First-principles data

Calculations on Y2GeMoS8 (I-4m2) with GGA-PBEsol yield a ΔE_f of -1.02 eV per atom.
Calculations on anti-CdCl2-type Cs2O(11-20) (R-3m) (18.6 Å film) with HSE06@PBE yield a calculated lowest direct band-gap energy E_dir of 2.180 eV. Experimentally, bulk Cs2O (R-3m) has a smallest direct gap of 2.2 eV (powder, 4.2 K, optical absorption).
With GGA-PBE, we obtain for the (010) surface of FeCo2Pt3 (C2/m) (5.7 Å film) a near-Fermi-level density of states (DOS, window half-width ≈ 0.2 eV) of 1.232 states/eV per atom, a degree of spin polarisation around E_F of -67.92 % and a maximum local spin moment of 3.215 μ_B.
Calculations on ordered Ba0.5Ca0.5F2(11-20) (R-3m) (10.3 Å film) with PBE0@PBE yield an ionisation energy of 8.51 eV.
Calculations on ordered W0.5Mo0.5Ge0.5Si1.5 (Amm2) with PET-MAD-S 1.6 (machine-learned potential) yield a ΔE_f of -0.27 eV per atom.
Calculations on LaPd2Sb2(100) (P4/nmm) (9.2 Å film) with GGA-PBE yield a near-Fermi-level density of states (DOS, window half-width ≈ 0.2 eV) of 0.495 states/eV per atom.
With r²SCAN, we obtain for TiSi (Cmmm) a lattice parameter a of 3.637 Å, a cell parameter along the b axis of 4.175 Å and a c lattice constant of 3.799 Å.
Calculations on a two-dimensional crystal of epsilon-GaTe (2 layers) with PBE+D3(BJ) yield a mean NN distance of 2.563 Å, a vertical distance between the top and bottom atoms of 13.29 Å and a mean layer spacing of 8.289 Å.